When quadruple perovskite NdCu₃Ru₄O₁₂ is calculated with r2SCAN, the mean atomic volume is 10.4 Å³/atom. In experiments on it, the volume is 10.36 Å³/atom (diffraction).
We ran r2SCAN+U+V (U and V by linear response) on CoMnSi₂N₄ (P222₁, #17) (element: Mn) and found that its largest magnetic moment on any atom calculated with r2SCAN+U+V is 4.04 μB.
When Mg₈Zr₂As₃Se₇ (R3̄m, #166) is calculated with LDA, the magnetic moment is 0.00 μ_B/atom.
We ran r2SCAN+U on CrVO₄ (chromium vanadate) (I4₁md, #109) and found that its computed band gap Eg is 0.37 eV. When CrVO4 (phase II) is measured, the band gap is 2.6 eV.
We ran r2SCAN+rVV10 on LiYbAs (P6̄2m, #189) and found that its crystal density is 7.13 g/cm^3, its E_hull (compound itself excluded from the hull) is -48 meV/atom, its cohesive energy of the solid is 3.52 eV per atom and its DOS at the Fermi level is 0.13 per eV per atom.
When Cs₂NaBiO₄ (P2₁/m, #11) is calculated with PBE, the magnetic moment is 0.00 μ_B/atom.
When K₂AgRhF₆ (Cc, #9) is calculated with HSE06, the computed band gap Eg is 4.45 eV.
We ran r2SCAN on TaFeB (P6̄2m, #189) and found that its magnetic moment is 0.11 μ_B/atom.
When Ca₃AuN (Pm3̄m, #221) is calculated with r2SCAN, the bulk modulus is 60 GPa.
When Ru₂Os₃IrZn₂ (P6̄m2, #187) (nonmagnetic calculation) is calculated with PBE, the bulk modulus is 268 GPa.
We ran HSE06, on r2SCAN+rVV10's cells on LiZnSb (F-43m) (plane: (1 1 1)) and found that its HSE06 band gap change under 1% in-plane tensile strain is -219 meV.
We ran HSE06 on NaCdP (Pnma, #62) and found that its mean atomic volume is 21.0 Å³/atom.
When MgOs₂Si (Fm3̄m, #225) is calculated with PBE, the computed band gap Eg is 0.00 eV.
When CsK₂Ag₃P₂ (R3̄m, #166) is calculated with DD-RSH-CAM with spin-orbit coupling, the computed band gap Eg is 2.03 eV.
When PbGeF₈ (I4₁/amd, #141) is calculated with r2SCAN, the crystal density is 5.51 g/cm^3, the E_hull (compound itself excluded from the hull) is 8 meV/atom and the cohesive energy of the solid is 3.66 eV per atom.
We ran r2SCAN on LaCeSb (I4/mmm) and found that its largest atomic magnetic moment is 1.25 μB, its spontaneous magnetization is 0.14 T, its abs(P(EF)) is 2 % and its energy advantage of parallel spin alignment over the best alternative arrangement is 9 meV per magnetic atom.